DFT results

## AlGaIn₂S₆ in P6̄m2, pressure: 4 GPa
PBE0@PBE results
calculated bandgap: 2.31 eV

## Si, pressure: 3 GPa
HSE06 results
calculated bandgap: 1.24 eV
experimental value: Si (diamond, Fd-3m) at ambient pressure: band gap 1.17 eV

## AuAlAsI in R3m, +0.8% biaxial strain in the (0001) plane
HSE06@PBE results
calculated bandgap: 1.65 eV

## TiO2-II in Pbcn, -0.5% biaxial strain in the (001) plane
HSEsol results
calculated bandgap: 4.06 eV
experimental value: TiO2 (Pbcn): band gap 3.18 eV (powder, nanostructure, valence-loss EELS and UV-VIS diffuse reflectance)

## GaCu₃N in Pm3̄m, pressure: 2.5 GPa
GGA-PBE results
calculated bandgap: 0.00 eV

## B₂NP in Cmm2, pressure: 4.5 GPa
GFN1-xTB (tight binding) results
calculated bandgap: 0.60 eV

## stishovite (SiO₂) in P4₂/mnm
HSE06@PBE results
calculated bandgap: 7.85 eV
experimental value: optical gap 8.75 eV (single crystal, 290 K, optical absorption threshold)

## Nb₂ZnCdSe₇ in C2
HSE06@PBE results
calculated bandgap: 1.13 eV

## GaInCu₂O₄ in P3̄m1
GW (G0W0 from PBEsol) results
calculated bandgap: 1.65 eV

## Ti₃PbSr₂O₉ in P4/mmm
LDA results
calculated bandgap: 1.81 eV

## PbTiO2S in P4mm, at 20 GPa
HSE06 results
calculated bandgap: 0.55 eV

## TaNbAl6 in C2/m, C2/m order with 83% unlike pairs
GGA-PBE results
calculated bandgap: 0.00 eV